First-principles data

willemite-II silicon nitride (I-43d, No. 220) by GGA-PBE (remark: doubtful: it includes the strain energy of another functional's geometry) → formation energy -0.99 eV per atom [measured: Si3N4 (P63): formation enthalpy = -828 kJ/mol (powder, 298.15 K, fluorine combustion calorimetry)]
CaF2-type nickel disilicide by CHGNet 0.3.0 (machine-learned potential) → elastic constant C11 94.52 GPa, elastic constant C12 115.7 GPa, elastic constant C44 -88.15 GPa
ordered MgS₀.₈₇₅Se₀.₁₂₅ (P3m1, No. 156), uniaxial strain ∥ [0001]: +0.5% by GGA-PBE → theoretical band gap 2.59 eV
NiBi₂PbO₆ (R3, No. 146) by MACE-MPA-0 (machine-learned potential) (remark: without LO-TO splitting) → highest zone-center phonon frequency 566 cm⁻¹